DFT results

formula, space group, system, lab value, method, "computed direct gap E_g,dir [eV]"
Rb5CuSbAs, R3m, -, -, PBEsol, 0.825
Hf2SnZrSe8, "P3m1, No. 156", -, -, HISS, 1.955
GeF3, "Fm-3m, No. 225", -, -, DD-RSH-CAM, 8.391
orthorhombic LaInO3, "Pnma, No. 62", -, -, PBEsol0, 4.952
In2Ga4PAs5, Pmm2, -3.6% uniaxial strain along [001], -, evGW0@PBEsol, 0.905
zinc-blende GaN, F-43m, at 12 GPa, "GaN (zincblende, F-43m) at ambient pressure: band gap = 3.23 eV (direct, modulated photoreflectance)", HSE06, 3.407
K2Cd2OSe2, C2/m, -3% biaxial strain in the (010) plane, -, evGW@r2SCAN, 2.918
ZnO, -, -1% uniaxial strain along [11-20], "unstrained ZnO (P63mc): band gap = 3.37 eV (powder, 10 K, photoluminescence)", mTASK, 2.116
orthorhombic tridymite (SiO2), "C2221, No. 20", -, "SiO2 (P42/mnm): optical gap = 8.75 eV (single crystal, 290 K, optical absorption threshold)", HSE06, 7.430
MgTiRhIn, "F-43m, No. 216", on the lattice of MgTiRhAl, -, HSE06, 1.857
MoO2I2, "Cc, No. 9", on the lattice of MoO2Br2, -, HSE06, 0.855
Rb2AsI5, "I4mm, No. 107", -, -, HISS, 3.078